First-principles data

1T-SnSe2 (space group P-3m1), at 1 GPa / PET-MAD-S 1.6+D3(BJ) (machine-learned potential) / volume: 25.4 Å³/atom; vs experimental value: SnSe2 (P-3m1) at ambient pressure: volume 25.73 Å³/atom (diffraction)
ordered Hg$_{0.4}$Zn$_{0.6}$Se$_{0.8}$Te$_{0.2}$ (space group R3m), 2 GPa / BEEF-vdW / volume: 27.2 Å³/atom